DFT results

formula & symmetry & system & method & remark & highest optical phonon frequency at Γ [cm-1] & experimental value \\
\hline
rock-salt YAs & Fm-3m & -2.25% uniaxial strain along [001] & CHGNet 0.3.0 (machine-learned potential) & without LO-TO splitting & 138 & - \\
ScYN2 & P4/mmm & - & PBE & without LO-TO splitting & 512 & - \\
Ba$_{2}$NiCdC$_{6}$ & Fm$\bar{3}$m & - & MACE-MPA-0 (machine-learned potential) & without LO-TO splitting & 488 & - \\
KO$_{4}$I & F$\bar{4}$3m & - & PBE & without LO-TO splitting & 802 & - \\
ordered In$_{0.5}$Ga$_{0.5}$As$_{0.5}$Sb$_{0.5}$ & R3m & under biaxial strain of +3.6% in the (0001) plane & PBE & without LO-TO splitting & 197 & - \\
HgZnO2 & P3m1 & - & MACE-MPA-0 (machine-learned potential) & without LO-TO splitting & 519 & - \\
Ag$_{5}$CuSn$_{2}$ & Immm & - & PBE & without LO-TO splitting & 165 & - \\
YMnSi & P4/nmm & - & PBEsol & without LO-TO splitting & 365 & - \\
YScMn$_{2}$O$_{6}$ & P$\bar{3}$m1 & - & PET-OMat-S (machine-learned potential) & without LO-TO splitting & 727 & - \\
SiO$_{2}$ & I4$_{1}$/amd & - & SevenNet-0+D3(BJ) (machine-learned potential) & without LO-TO splitting & 903 & SiO2 (rutile (stishovite), P42/mnm): highest zone-centre phonon = 967 cm⁻¹ (Raman scattering) \\
ordered Sn$_{0.25}$Ge$_{0.75}$ & P$\bar{3}$m1 & under biaxial strain of +4.5% in the (0001) plane & GFN1-xTB (tight binding) & without LO-TO splitting & 238 & - \\
La2PbTiO6 & R-3 & - & MACE-MPA-0+D3(BJ) (machine-learned potential) & without LO-TO splitting & 631 & - \\
zircon-type ScPO4 & I41/amd & - & PBEsol & without LO-TO splitting & 1055 & - \\
Rb$_{2}$PtSi$_{2}$ & P$\bar{3}$m1 & - & PBE & without LO-TO splitting & 650 & - \\
Pb2SSe & P-4m2 & - & PBEsol & without LO-TO splitting & 197 & - \\
InGaAlN3 & Imm2 & - & PBEsol & without LO-TO splitting & 685 & - \\